| Compound | Symmetry | Functional | Volume per atom [Å³/atom] | expt. |
|---|---|---|---|---|
| GeS | Cmc21 | r2SCAN+D4 | 21.6 | GeS (Pnma): volume 20.48 Å³/atom (diffraction) |
| TaIrGe | F-43m | r2SCAN+rVV10 | 17.7 | - |
| cubic Zr4Ni2N | Fd-3m | DFT-r2SCAN | 16.1 | - |
| monoclinic Sc5O6 | C2/m | DFT-r2SCAN | 11.6 | - |
| reidite (ZrSiO4) | I41/a | DFT-r2SCAN | 9.9 | volume 10.09 Å³/atom (diffraction) |
| rhombohedral HfGeI6 | R3 | DFT-r2SCAN | 41.2 | - |
| cubic Ni3CuBe4 | Im-3m | DFT-r2SCAN | 8.9 | - |
| FeZn7 | Fm-3m | DFT-r2SCAN | 13.6 | - |
| ErCl3 | C2/m | r2SCAN+rVV10 | 29.0 | - |
| trigonal LaCuZnSb2 | P3m1 | DFT-HSE06 | 25.7 | - |
| orthorhombic MoCr2C | Cmcm | DFT-r2SCAN | 10.5 | - |
| cubic Cu7Ag | Fm-3m | DFT-r2SCAN | 12.2 | - |